DFT results

Compound  Symmetry  Case  measured  Functional  Remark  Result
GaAl3AsSb3  P3m1  +1.2% uniaxial strain along [0001]  -  PBEsol+D3(BJ)  -  volume 26.9 Å³/atom
Mg$_{2}$CdZnO$_{4}$  Amm2, #38  -  -  PBEsol  doubtful  static dielectric constant 8.2
BaCaSe$_{2}$  P6$_{3}$/mmc, #194  -  -  LDA  -  theoretical band gap 1.63 eV
SrSnO$_{3}$  C2/m, #12  -  SrSnO3 (Pnma): volume = 13.13 Å³/atom (diffraction)  r2SCAN+rVV10  -  volume 14.7 Å³/atom
C$_{4}$F$_{12}$P$_{2}$  P-1, #2  at 1 GPa  -  DD-PBE0  -  theoretical smallest direct gap 7.410 eV
NaS$_{3}$  Imm2, #44  -  -  AM05  doubtful: it includes the strain energy of another functional's geometry  formation energy -0.36 eV/atom
2H delafossite CuAlO$_{2}$  -  +1.6% biaxial strain in the (10-10) plane, other dimensions held  -  r²SCAN  -  lowest optical phonon at the zone centre (negative if imaginary) 84.10 cm⁻¹
TiCrNiAl  F-43m, #216  -2.4% uniaxial strain along [001]  -  PBEsol+DMFT  -  largest lasting moment of a d shell in the paramagnet 2.226 μB; largest instantaneous moment of a d shell 2.792 μB
MgCd$_{2}$BeS$_{4}$  Pm, #6  -  -  AM05+U+SOC  -  hole mass (harmonic mean over directions) 0.554 m_e
V$_{5}$Mo  C2/m, #12  -  -  HSE06  doubtful: it relaxed to a cell whose proportions differ from the given one's by over 8%  density of states within about 0.2 eV of the Fermi level 0.828 states/eV per atom
SbSeCl  C2/m  +1% biaxial strain in the (100) plane  -  r2SCAN+D3(BJ)  -  volume 27.8 Å³/atom
Rb$_{2}$TlPO$_{4}$  I-42m, #121  -  -  r²SCAN  doubtful  hole mass (harmonic mean over directions) 3.204 m_e
elpasolite Cs$_{2}$LiLuCl$_{6}$  -  -  -  HSE06@PBE  -  theoretical smallest direct gap 6.814 eV
Cd$_{2}$Zn$_{4}$S$_{3}$Se$_{3}$  P3m1, #156  -  -  mTASK  -  electron effective mass 0.21 m_e
Zr2VMo  Fm-3m  -  -  MACE-MPA-0 (machine-learned potential)  not the ground state  volume 18.7 Å³/atom
RuPd5GeSi2  Amm2  -  -  MACE-MPA-0 (machine-learned potential)  -  formation energy -0.54 eV/atom